Task: estimate the GW (G0W0 from PBE) result for trigonal AlInN₄Y₂ in P3m1, no. 156.
Answer: calculated smallest direct gap 1.837 eV

Task: estimate the PBE+SOC result for trigonal MoN₂W in P3m1, no. 156 (ordering with P3m1 symmetry, 12% of pairs unlike).
Answer: calculated band gap 0.00 eV

Task: estimate the r²SCAN result for 3C-CSi.
Answer: shear modulus (Hill average) 204.4 GPa, Young's modulus (Hill average) 471.8 GPa, energy relative to the P63mc structure 0.15 meV/atom, Poisson's ratio (Hill average) 0.154 and Vickers hardness (empirical estimate) 30.87 GPa
In the lab, it shows a shear modulus of 191 GPa (β), a Young's modulus of 450 GPa (polycrystal, CVD, average of commercial grades), a Poisson's ratio of 0.17 (β) and a Vickers hardness of 26 GPa (β).

Q: What does GGA-PBE give for monoclinic CdCo₂O₃ in Cm, no. 8 (remark: doubtful)?
A: The density of states within about 0.4 eV of the Fermi level is 0.486 states/eV per atom.

Q: What does PET-OMAD-S (machine-learned potential) give for monoclinic AlNbO₄ (+1.5% (100) biaxial strain)?
A: The energy relative to the unstrained cell is 5.220 meV/atom and the mean in-plane stress, positive in tension is 4.615 GPa.

Task: estimate the MACE-MPA-0 (machine-learned potential) result for hexagonal Fe₆Ge₆Zr in P6/mmm, no. 191 (-2.4% (112̄0) biaxial strain).
Answer: energy relative to the unstrained cell 15.38 meV/atom and mean in-plane stress, positive in tension -7.755 GPa

Q: What does PET-OMat-S (machine-learned potential) give for trigonal GaIn₂Sb₃ in P3m1, no. 156 (remark: without LO-TO splitting)?
A: The top optical phonon is 192 cm-1.

Task: estimate the LDA result for SnSiGe2 in P3m1.
Answer: volume 23.8 Å³/atom

Q: What does GGA-PBEsol give for Si5Ge3 in P-43m (-1% biaxial strain in the (110) plane) (remark: doubtful: the gap is so narrow that the bands may be inverted)?
A: The hole mass (harmonic mean over directions) is 0.179 m_e.

Task: estimate the HSE result for trigonal CdPb₂Te₃ in P3̄m1, no. 164.
Answer: calculated smallest direct gap 1.240 eV

Q: What does CHGNet 0.3.0 (machine-learned potential) give for tetragonal AuCoMn₂ in P4/mmm, no. 123 ([110], [001] shear strain component = +3.6%) (remark: not the ground state)?
A: The energy relative to the unstrained cell is 2.098 meV/atom and the shear stress is 1.365 GPa.

Q: What does PET-OMAD-S (machine-learned potential) give for trigonal In₆N₅P in P3m1, no. 156 (+0.8% (0001) biaxial strain)?
A: The volume is 17.1 Å³/atom.

Task: estimate the MS2 result for a nanosheet of ReS₃SeW (remark: doubtful).
Answer: work function 4.53 eV

Q: What does GGA-PBE give for rhombohedral Ba₂LaO₆Sb in R3̄, no. 148 (+1% (0001) biaxial strain)?
A: The hole mass (harmonic mean over directions) is 7.288 m_e, the energy relative to the unstrained cell is 2.027 meV/atom and the mean in-plane stress, positive in tension is 1.920 GPa.

Task: estimate the GW (G0W0 from PBE) result for rock-salt AlN.
Answer: calculated band gap 6.05 eV
Measurements on AlN (P63mc) find a band gap of 6.1 eV (direct).

Q: What does GGA-PBE give for rhombohedral Hg₃Mg₅S₄Se₄ in R3m, no. 160 (with the lattice vectors of Cd₅Hg₃S₄Se₄)?
A: The calculated band gap is 0.00 eV.

Q: What does PBE+U give for CsVSe2O8 in P321?
A: The lattice constant a is 5.382 Å and the lattice constant c is 9.053 Å.

Q: What does LDA give for tetragonal NiO in P4/nmm, no. 129?
A: The density of states within about 0.4 eV of the Fermi level is 0.791 states/eV per atom.

Task: estimate the GGA-PBE result for orthorhombic B₆C₄Mn₁₄Sr₅ in Fmmm, no. 69.
Answer: net moment 0.86 μB/atom

Q: What does r²SCAN give for GeSi5C5Sn in P3m1?
A: The density of states within about 0.4 eV of the Fermi level is 0.144 states/eV per atom.

Task: estimate the GGA-PBE result for hexagonal LiNaS₂ in P6̄m2, no. 187.
Answer: mean electron mass 0.50 m_e

Q: What does PBE+U give for orthorhombic CdMnS₃Zn in Imm2, no. 44 (-1.5% (001) biaxial strain)?
A: The net moment is 0.00 μB/atom.

Q: What does GGA-PBE give for trigonal Ag₂CuNi₃ in P3m1, no. 156?
A: The net moment is 0.27 μB/atom.

Q: What does PET-OMAD-S (machine-learned potential) give for trigonal Si₃Sn in P3m1, no. 156?
A: The lowest optical phonon at the zone centre (negative if imaginary) is 62.88 cm⁻¹.

Task: estimate the optB86b-vdW result for orthorhombic AlBN₂ in Pmm2, no. 25.
Answer: calculated band gap 2.68 eV

Task: estimate the revPBE result for Pb2RuO4 in I4/mmm.
Answer: calculated band gap 0.00 eV

Q: What does GGA-PBEsol give for MnP-type PdSi in Pnma, no. 62 (+3% (010) biaxial strain)?
A: The lattice constant a is 5.710 Å, the lattice constant b is 3.272 Å, the lattice constant c is 6.270 Å, the density is 7.625 g/cm³, the mean distance to the nearest neighbour is 2.459 Å and the shortest distance from Pd to its first shell of neighbours is 2.459 Å.
When PdSi (Pnma) is measured, a = 5.617, b = 3.391, c = 6.153 Å (diffraction, on the paper's own axes). When unstrained PdSi (MnP type, Pnma) is measured, the density is 7.62 g/cm³ (X-ray density).

Q: What does GGA-PBEsol give for MnFe3 in P4/mmm (+3% biaxial strain in the (100) plane)?
A: The net moment is 1.82 μB/atom.

Task: estimate the GGA-PBE result for rhombohedral FeLiO₄P in R3̄, no. 148 (remark: not the ground state).
Answer: lattice constant a 4.920 Å, lattice constant c 23.59 Å, density 3.177 g/cm³, mean distance to the nearest neighbour 1.669 Å, shortest distance from Li to its first shell of neighbours 1.829 Å and longest distance from Li to its first shell of neighbours 1.829 Å
Experiment gives FeLiO4P (Pnma) a density of 3.7 g/cm³.

Q: What does r²SCAN give for hexagonal GaInO₆Sc₂ in P6̄m2, no. 187?
A: The energy of formation is -2.81 eV/atom.

Q: What does GGA-PBEsol give for zinc-blende SZn in F4̄3m, no. 216 (-3.6% (001) biaxial strain, out-of-plane dimension fixed)?
A: The mean distance to the nearest neighbour is 2.265 Å, the shortest distance from Zn to its first shell of neighbours is 2.265 Å and the longest distance from Zn to its first shell of neighbours is 2.265 Å.

Task: estimate the PET-MAD-S 1.6 (machine-learned potential) result for trigonal C₅Si₃ in P3m1, no. 156 (pressure: 2 GPa).
Answer: volume 9.0 Å³/atom